Calculated properties

Compound; Space group; System; experiment; Method; Remark; Calculated widest DOS gap near the Fermi level E_F [eV]; Calculated energy gap between occupied and unoccupied states [eV]
ordered Ge1.5Si1.5N4; No. 159; Al on the Si site (Al_Si), substituted fraction x = 1/6; -; PBE; doubtful: the moment doesn't fit the electron count, so bands are partly filled on this k-mesh; 3.234; 0.000
ordered W0.5Mo0.5S2; No. 164; Nb on the W site (Nb_W), substituted fraction x = 1/6; undoped W0.5Mo0.5S2 (alloy, P63/mmc): band gap = 1.4 eV (photoluminescence at ambient conditions); LDA; -; 0.310; 0.000